DFT results

crystal, symmetry, case, method, remark, result, observed
ferroelectric NbLiO3, "R3c, No. 161", +0.8% [0001] uniaxial strain, HSE06@PBE, -, calculated smallest direct gap 5.469 eV, "unstrained NbLiO3 (R3c): smallest direct gap 3.8 eV (single crystal, optical absorption)"
TiBr3, -, 2D form, DFT-PBEsol, without LO-TO splitting, top optical phonon 318 cm⁻¹, -
SmPrO3, "P2/m, No. 10", -, DFT-PBEsol, -, net moment 1.4 μB per atom, -
Mg3ZnSi2O8, R-3m, +2.4% biaxial strain in the (0001) plane, DFT-PBE, -, "hole mass (harmonic mean over directions) 1.441 m_e; energy relative to the unstrained cell 11.98 meV/atom; mean in-plane stress, positive in tension 8.194 GPa", -
LaTi2BiO6, R32, -, CHGNet 0.3.0 (machine-learned potential), -, volume 12 Å³ per atom, -
ScYO3, "R-3c, No. 167", external pressure of 4.5 GPa, DFT (r2SCAN), -, volume 12 Å³ per atom, -
MoW3S8, "P-6m2, No. 187", under +0.75% shear between [1-100] and [0001], PBE+D3(BJ), -, calculated smallest direct gap 1.495 eV, "Mo0.25W0.75S2 (alloy, P63/mmc): band gap 2.27 eV (1 layer, 300 K, scanning tunnelling spectroscopy)"
ZrHf4N5, "I4/mmm, No. 139", +2% (001) biaxial strain, DFT (r2SCAN), -, calculated band gap 0.0 eV, -
Hg5S2Se2Te, "R3m, No. 160", -, Stillinger-Weber (force field), -, lowest optical phonon at the zone centre (negative if imaginary) 25.52 cm⁻¹, -
NbTi3, "Imm2, No. 44", -, DFT-PBE, -, volume 18 Å³ per atom, -
cubic perovskite ZrBaO3, -, +0.8% [111] uniaxial strain, vdW-DF2, -, "energy relative to the unstrained cell 0.669 meV/atom; uniaxial stress, positive in tension 1.683 GPa", -
EuGaAl3, I-4m2, "+2% biaxial strain in the (001) plane, other dimensions held", DFT-PBEsol, -, calculated band gap 0.0 eV, -
NiCoFe, "I4mm, No. 107", -, DFT-PBEsol, -, energy of formation 0.0 eV per atom, -
PdCoB, Fmmm, -, DFT-PBE, -, volume 11 Å³ per atom, -
Ga2YLaO6, "P4/mmm, No. 123", external pressure of 3 GPa, rSCAN, -, mean electron mass 0.57 electron masses, -
HfAl2PbO6, "R32, No. 155", -, DFT-PBE, -, mean electron mass 0.84 electron masses, -
Hf2Ru2AsP, P-6, "+2% biaxial strain in the (0001) plane, other dimensions held", DFT (LDA), -, mean distance to the nearest neighbour 2.544 Å; shortest distance from P to its first shell of neighbours 2.436 Å; longest distance from P to its first shell of neighbours 2.736 Å, -
SnPbO2, "P4mm, No. 99", +2% [001] uniaxial strain, PBE+D3(BJ), -, "hole mass (harmonic mean over directions) 1.889 m_e; energy relative to the unstrained cell 0.383 meV/atom; uniaxial stress, positive in tension 0.547 GPa", -
VTaTi2O8, "Pmm2, No. 25", under +4.5% shear between [100] and [001], rSCAN, -, density of states within about 0.4 eV of the Fermi level 0.205 states/eV per atom; spin polarisation near the Fermi level 69.30 %; largest spin moment on one atom 1.455 μB, -
RuIr, P4/mmm, +2.25% shear strain between [001] and [110], DFT (r2SCAN), -, density of states within about 0.2 eV of the Fermi level 0.843 states/eV per atom; mean Fermi velocity 7.235 10⁵ m/s, -
PtO2, -, "2D form, biaxially strained in plane by +1.6%", rSCAN, -, ionization potential 7.3 eV, -
beta-Si3N4, -, -, DFT (LDA), -, hole mass (harmonic mean over directions) 1.007 m_e, -
Ga4AsP3, P-43m, -, DFT-PBEsol, -, lattice constant a 5.493 Å; density 4.477 g/cm³; mean distance to the nearest neighbour 2.372 Å, -
Ti2NbHfO8, "Pmmm, No. 47", "(001)-plane biaxial strain: +2%, cell clamped out of plane", DFT-PBEsol, -, calculated band gap 0.0 eV, -